First-principles data

r2SCAN with independent particles and HSE06's gap predicts that ThTaN3 (space group Pnma) (gap: HSE06, wavelength: 589, thickness: 500) has a spread of the onset of absorption between polarisations of 0.30 eV, an absorption coefficient at 589 nm of 7.90 per μm, a limiting solar efficiency of a film 500 nm thick of 25.6 % and an electronic permittivity by independent particles of 10.33. DFT (r2SCAN) gives lithiotantite (LiTa3O8) a depth of the self-trapped electron's level of 0.67 eV and an electron self-trapping energy of 0.24 eV. DFT (r2SCAN) predicts that Ba3Hg8Sn3 (space group C2/m) has a bulk modulus of 39 GPa. DFT (r2SCAN) predicts that a Sc3ZrO(11-1) slab (space group Cm) has a surface energy of 1.5 J/m². r2SCANh predicts that Ag3PSe4 (space group Pmn2_1) has a volume of 24 Å³ per atom. When Ag (Fm-3m) is measured, the volume is 17.05 Å³/atom (293 K, diffraction). DFT (r2SCAN) predicts that 3C-Ag has a volume of 17 Å³ per atom. DFT (r2SCAN) gives the B interstitial in Pt2Te (space group P6_3/mmc) a volume that one added B atom takes up of 6.4 Å³ and a change of the cell's net moment with one B atom added of 0.00 μB. the study of a defect in HSE06 (with r2SCAN's lattice and size correction) predicts that substitutional Zr on the Ga site in zinc-blende GaAs has a defect's deepest level by HSE06, from the nearer band edge of 0.23 eV and a Zr's donor level below the conduction-band bottom, by HSE06 of 0.23 eV. DFT (r2SCAN) predicts that a neutral Zn vacancy in Ag2ZnIn2S5 (space group Cm) (remark: unsure) has a change of the net moment by a vacancy of 0.00 μB. DFT (r2SCAN) predicts that CaIrIn2 (space group Cmcm) has a bulk modulus of 76 GPa. r2SCAN+rVV10 gives a Cu2CdSnTe2Se2(012) slab (space group Fmm2) a surface energy of 0.5 J/m². DFT (r2SCAN) predicts that CaMgGe2O6 (space group C2/c) has a density of 4.28 g/cm³, an energy above competing phases of -18 meV/atom and a cohesive energy of 5.32 eV/atom. DD-r2SCANH predicts that C4P2F12 (space group P2_1/c) has an excess of the least direct gap over the band gap by DD-r2SCANH of 0.00 eV. DFT (r2SCAN) predicts that Th2Cu (space group I4/mcm) has a density of 11.47 g/cm³, an energy above competing phases of 11 meV/atom, a cohesive energy of 5.34 eV/atom and a states at Fermi level of 1.10 per eV per atom. r2SCAN+U gives Li2ZnW2O8 (space group P-1) a density of 7.02 g/cm³ and an energy above competing phases of -5 meV/atom. DFT (r2SCAN) gives Mg7In8ReF40 (space group P-1) a shear modulus of 37 GPa and a Young's modulus of 95 GPa. r2SCAN+rVV10 predicts that Hf6ON2 (space group P-31m) has a density of 13.58 g/cm³, an energy above competing phases of 34 meV/atom, a cohesive energy of 7.41 eV/atom and a states at Fermi level of 0.64 per eV per atom. DFT (r2SCAN) gives TaNi5Zn2 (space group I4/mmm) a volume of 12 Å³ per atom. r2SCANh gives Zn7Mo6O24 (space group P-1) a calculated least direct gap of 1.44 eV, a calculated band gap with spin-orbit coupling of 1.37 eV, a density of 4.64 g/cm³ and an energy above competing phases of 65 meV/atom. DFT (r2SCAN) predicts that ThB12 (space group Fm-3m) has a bulk modulus of 234 GPa. hybrid DFT (HSE06) gives WSi31 (space group Cm) a strongest infrared line in HSE06 of 397 cm⁻¹, a strength of the strongest infrared line in HSE06 of 19 km/mol per formula unit, a strength per volume of all the infrared lines in HSE06 of 0.33 km/mol per Å³, a share of the strongest infrared line in the strength of all, in HSE06 of 9 % and a highest vibration at Γ, without the longitudinal shift, in HSE06 of 513 cm⁻¹. DFT (r2SCAN) predicts that Sr16Al24O48Se3S (space group F-43m) has a volume of 18 Å³ per atom. hybrid DFT (HSE06) gives Mg2CdWO6 (space group P-1) an energy of formation of -2.2 eV per atom. r2SCAN+rVV10 gives Ag3BiSe3 (space group P-31m) a bulk modulus of 53 GPa.